DFT results

When ZnCdMgO3 [Cm, #8] (+1.5% biaxial strain parallel to (001), zero out-of-plane strain) is calculated with PBEsol, the E(ε) − E(0) is 4.301 meV/atom and the mean in-plane stress (negative in compression) is 3.650 GPa.
Measurements on ScN (Fm-3m) find a volume of 10.94 Å³/atom (diffraction). When rock-salt ScN [Fm-3m] is calculated with MS2, the volume per atom is 11.4 Å³ per atom.
When SnHfSe4 [P-3m1, #164] is calculated with PBE+D3(BJ), the enthalpy of formation is -0.84 eV/atom.
We ran PBE on NiMnVSi [F-43m, #216] (at 16 gigapascals) and found that its near-Fermi-level density of states (DOS, window half-width ≈ 0.2 eV) is 0.954 states/eV per atom, its mean magnitude of the group velocity on the Fermi surface is 1.766 10⁵ m/s, its spin polarisation near the Fermi level is 13.49 % and its maximum spin magnetic moment on a single atom is 0.550 μ_B.
We ran CHGNet 0.3.0 (machine-learned potential) on Ti3SeS2 [Cm, #8] (under uniaxial strain of -1.6% in the [100] direction) and found that its E(ε) − E(0) is 1.074 meV/atom and its uniaxial stress (tension positive) is -1.442 GPa.
When InFe3O6 [R3] (+3% biaxial strain in the (0001) plane, other dimensions held) is calculated with PBEsol, the magnetic moment per atom is 0.50 μ_B/atom.
We ran SevenNet-l3i5 (machine-learned potential) on TaZrYLu [Pmm2, #25] ((001)-plane biaxial strain: -0.75%) and found that its volume per atom is 24.6 Å³ per atom.
We ran PBEsol on Ru2Co5Ge2Si2 [P3m1] and found that its computed band gap is 0.00 eV.
Experimentally, BaTiO3 (Pm-3m) has a band gap of 3.41 eV (thermal gap from high-temperature equilibrium conductivity (above 600 C), conductivity minimum vs PO2). We ran GW (G₀W₀@PBE) on cubic BTO and found that its computed band gap is 3.11 eV.
We ran PET-MAD-S 1.6 (machine-learned potential) on TlCsClBr [P4mm, #99] and found that its volume per atom is 41.0 Å³ per atom.
We ran PBE on cadmium chromium sulfide thiospinel ((001)-plane biaxial strain: +2.25%) and found that its frequency of the lowest Γ-point optical mode (negative values denote imaginary frequencies) is 85.66 cm-1.
Measurements on Mn3C (Pnma) find a formation enthalpy of -3.6 kcal/mol (298 K). When Mn3C [Pnma] is calculated with PBEsol, the enthalpy of formation is -0.21 eV/atom.
When SnTiSr2O6 [Fm-3m, #225] ((001)-plane biaxial strain: -2%) is calculated with PBEsol, the electron band mass is 2.24 m₀.
When MgZn2-type Zn2Ti ((0001)-plane biaxial strain: -3%) is calculated with optB86b-vdW (remark: doubtful), the near-Fermi-level density of states (DOS, window half-width ≈ 0.4 eV) is 1.087 states/eV per atom.
We ran PBE on Fe3AuNi8 [Pmmm] (remark: doubtful: it includes the strain energy of another functional's geometry) and found that its enthalpy of formation is -0.02 eV/atom.
As measured, AlF3 (R-3c) has a band gap of 11.0 eV (approximate value). When rhombohedral aluminium fluoride is calculated with HSE06@PBE, the computed band gap is 10.28 eV.